1. CuAlPBr (R3m, no. 160), freestanding sheet, 1 layer: MACE-MPA-0 (machine-learned potential) (remark: doubtful: it includes the strain energy of another functional's geometry) formation energy -0.21 eV/atom
2. Ge₄S₂SeTe, freestanding sheet: r2SCAN+rVV10 (remark: doubtful) electron affinity 3.32 eV
3. inverse Heusler Fe₂NiSi, (110) slab, 3.9 Å film: GGA-PBE calculated band gap 0.00 eV
4. BaSrZr₂O₆ (I-42m, no. 121), (100) slab, 5.9 Å film: PET-OMAD-S (machine-learned potential) surface energy 1.01 J/m2
5. NbSiC2 (Cm): MACE-MPA-0 (machine-learned potential) shear modulus (Hill average) 57.96 GPa, Young's modulus (Hill average) 154.0 GPa, highest zone-centre vibration of the computed cell 564.2 cm⁻¹
6. HgZnTe₂ (P3m1, no. 156): GGA-PBEsol volume 31.9 Å³/atom
7. RbO₃Br (R3m, no. 160), (11-20) slab, 6.1 Å film: PBE0@PBE ionization potential 8.08 eV
8. α-CdSO4 (Pmn21), (100) surface, 13.2 Å film: HSE calculated band gap 4.64 eV
9. beta-GaS (P63/mmc), sheet, 1 layer: PBE0@PBE ionization potential 7.18 eV [measured: GaS (P63/mmc): ionisation energy = 6.5 eV (ultraviolet photoemission in ultrahigh vacuum)]
10. orthorhombic germanium monosulfide: rev-vdW-DF2 volume 20.8 Å³/atom [measured: volume = 20.48 Å³/atom (diffraction)]
11. In₃Ga₂AlP₆ (C2, no. 5): AM05 (remark: doubtful: it includes the strain energy of another functional's geometry) formation energy -0.31 eV/atom
12. HfZr₃CN₃ (P3m1, no. 156), fluorine dopant on a carbon site, 1 in 4: r²SCAN lattice constant a 3.198 Å, lattice constant c 11.03 Å, mean distance from the doped site to its 6 nearest neighbours 2.417 Å, change in volume per atom 0.182 %
13. defect stannite ZnIn2Se4 (I-42m), (101) surface, 10.2 Å film: GGA-PBEsol calculated smallest direct gap 1.076 eV [measured: ZnIn2Se4 (I-42m): band gap = 1.82 eV (film, 293 K, optical absorption)]
14. NaScAg₂As₂ (P-62m, no. 189): LDA calculated band gap 0.00 eV
15. Ag3As (P63/mmc), neutral Ag interstitial, 24-atom cell: r²SCAN density of states within about 0.4 eV of the Fermi level 0.242 states/eV per atom
16. GaAlPSb (R3m, no. 160), zinc dopant on an aluminum site, 1 in 7: PBEsol+D3 (remark: doubtful: it includes the strain energy of another functional's geometry) substitution energy 0.14 eV
17. GaSe (C2/m), sheet, 2 layers: rev-vdW-DF2 electron effective mass 0.32 m_e
18. WMoSeTe₃ (P3m1, no. 156), neutral tellurium-site vacancy (site 3 of 3), 24-atom cell: GGA-PBE calculated widest gap near the Fermi level 0.276 eV, calculated gap between filled and empty levels 0.270 eV
19. CuCrS2 (R3m), neutral S interstitial, 28-atom cell: PBEsol+U net spin moment of the cell 21 μB, largest spin moment on one atom 2.884 μB
20. SnMoSe₄ (P-6m2, no. 187), arsenic dopant on a selenium site (next to 3 Mo), 1 in 16: PET-OMat-S (machine-learned potential) (remark: doubtful: it includes the strain energy of another functional's geometry) substitution energy 1.18 eV
21. MnCo (P-6m2, no. 187), (11-20) slab, 8.5 Å film: LDA (remark: doubtful: it includes the strain energy of another functional's geometry) surface energy 4.09 J/m2
22. MgZnO₂ (R-3m, no. 166), neutral oxygen-site vacancy, 28-atom cell, from the pure elements: AM05 (remark: doubtful: it includes the strain energy of another functional's geometry) formation energy 5.30 eV
23. antiperovskite Sr₃SnO, antimony dopant on a tin site, 1 in 7: AM05 (remark: doubtful: it includes the strain energy of another functional's geometry) substitution energy -0.40 eV
24. CoNiGe₂ (Pmc2₁, no. 26), (010) slab, 17.9 Å film: GGA-PBE calculated band gap 0.00 eV
25. ZrWN₂ (P-6, no. 174): LDA density of states within about 0.4 eV of the Fermi level 0.167 states/eV per atom
26. B27 titanium monosilicide: r²SCAN density of states within about 0.2 eV of the Fermi level 0.275 states/eV per atom
27. sodium tetraselenophosphate (P-42₁c, no. 114): HSE06@PBE calculated band gap 1.92 eV
28. BaTlSiH (P3m1, no. 156), (11-20) slab, 6.8 Å film: LDA electron affinity 3.87 eV
29. CuAgIn2S4 (P-4m2), neutral In vacancy, 32-atom cell, from the pure elements: GGA-PBEsol formation energy 3.34 eV
30. Si₄GeC₃ (P-43m, no. 215), nitrogen dopant on a germanium site, 1 in 4: RPBE density of states within about 0.4 eV of the Fermi level 0.050 states/eV per atom
31. rock-salt TiN (Fm-3m), (001) surface, 8.3 Å film: GGA-PBE surface energy 1.35 J/m2
32. indium phosphide, neutral phosphorus-site vacancy, 32-atom cell: PBE+D3(BJ) calculated widest gap near the Fermi level 0.832 eV, calculated gap between filled and empty levels 0.000 eV [measured: undoped InP (F-43m): band gap = 1.34 eV (298 K)]